Calculated properties

crystal, space group, case, experiment, functional, LDA equilibrium volume [Å³ per atom], E_f (LDA) [eV/atom]
C54 TiGe2, "Fddd, no. 70", compare: elements, volume 15.97 Å³/atom (diffraction), DFT-LDA, 15.08, -0.523